MgCd3Se2S2 (Cmm2) by LDA → directionally averaged hole effective mass (harmonic mean) 0.305 m_e, ω_max(Γ) of the simulation cell 337.4 cm⁻¹, excess enthalpy over a mechanical mixture of P-43m MgCd3S4 and P-43m MgCd3Se4 5.726 meV/atom
BaO (P42/mnm) by HSE06 → theoretical direct gap E_g,dir 3.161 eV [measured: BaO (NaCl type, Fm-3m): smallest direct gap 3.98 eV (single crystal, 2 K, direct gap at X point)]
Li2InAlS4 (I-4) by r²SCAN → static dielectric constant ε_0 7
FrAlTe2 (P63/mmc) by GGA-PBEsol (remark: doubtful) → mean clamped-ion dielectric constant 8.946, polarization-averaged long-wavelength refractive index 2.991
Li3ClI2 (Imm2) by PET-OMat-S+D3(BJ) (machine-learned potential) → cell volume per atom 27 Å³ per atom
Cu3AgCl4 (I-42m), -1.6% biaxial strain in the (001) plane by r2SCAN+D4 → theoretical electronic band gap 0.8 eV
oP10-chromium tetraboride by r²SCAN → cell volume per atom 7 Å³ per atom [measured: CrB4 (Immm): volume 7.45 Å³/atom (diffraction)]
Sr2STe (P4/mmm) by HSE06 → cell volume per atom 33 Å³ per atom
P2SSe2 (R-3m) by rVV10 → formation energy per atom 0.0 eV/atom
LaSH (P-6m2) by PET-OMat-S (machine-learned potential) → polycrystalline shear modulus in the Voigt-Reuss-Hill approximation 50.72 GPa, Young's modulus (Voigt–Reuss–Hill average) 125.6 GPa, elastic constant C11 165.8 GPa, elastic constant C12 60.85 GPa, elastic constant C13 25.07 GPa, elastic constant C33 168.9 GPa
AlSiS (R-3m) by r2SCAN+D3(BJ) → cell volume per atom 21 Å³ per atom
half-Heusler ZrRuTe by PET-OMat-S (machine-learned potential) → polycrystalline shear modulus in the Voigt-Reuss-Hill approximation 68.71 GPa, Young's modulus (Voigt–Reuss–Hill average) 172.8 GPa, elastic constant C11 211.3 GPa, elastic constant C12 72.24 GPa, elastic constant C44 68.17 GPa, Poisson's ratio (Voigt–Reuss–Hill average) 0.257
CuCd2GaSe4 (I-4), -1.2% isotropic strain within the (110) plane by HSE06 → min. optical phonon freq. at Γ (imag. as negative) 50.02 cm⁻¹
TiIn (Pmma) by optB88-vdW → cell volume per atom 19 Å³ per atom
Na4ZnAs2 (R-3m) by GGA-PBEsol (remark: without LO-TO splitting) → maximum zone-center phonon frequency (no LO-TO splitting) 332 cm⁻¹
gamma-germanium nitride (Fd-3m), uniaxial strain ε = +1% along [001] by evGW0@PBEsol → theoretical direct gap E_g,dir 3.236 eV